{"formula": "CsRbK2OI2", "sg": "I4mm", "xc": "hybrid DFT (HSE06)", "calculated minimum direct energy gap [eV]": 2.491}
{"formula": "L-FMg2N", "xc": "OFR2", "mean atomic volume [Å³ per atom]": 10.8, "measured": "volume = 11.00 Å³/atom (diffraction)"}